GaTi$_2$ [P6$_3$/mmc] / DFT (PBE) / E$_{form}$ -0.40 eV per atom; vs experimental value: formation enthalpy = -117 kJ/mol (give or take 0.015, by high-temperature direct synthesis calorimetry)
α-bismuth telluride / DFT (PBE) (remark: the highest polar mode's) / TO phonon wavenumber at the Brillouin zone centre 129 1/cm
CrB-type niobium monoboride [Cmcm] / DFT (PBE) / longitudinal acoustic velocity (v$_L$) 8.41 km s⁻¹ / shear-wave speed 5.17 km s⁻¹ / Debye temperature θ$_D$ 751 K; vs experimental value: Debye temperature = 566 K (0 K)
Cu2MgSiS4 [Pmn21] / RPBE / a-axis length 7.676 Å / lattice parameter b 6.547 Å / c 6.281 Å; vs experimental value: a = 7.563, b = 6.448, c = 6.179 Å (single crystal, single-crystal X-ray diffraction, on the paper's own axes)